First-principles data

- BaZn2As2 (P4/mmm): r2SCAN+rVV10 ΔE$_f$ -0.63 eV per atom
- NaPt$_3$O$_6$ (Cmmm, orthorhombic): DFT-r2SCAN ΔE$_f$ -0.86 eV per atom
- BaB$_2$Se$_4$ (P4/nbm, tetragonal): DFT-PBE ΔE$_f$ -0.72 eV per atom
- NaCl-type cesium fluoride: r2SCANh ΔE$_f$ -2.87 eV per atom; vs experiment: formation enthalpy -554.8 kJ/mol (298 K, thermochemical table)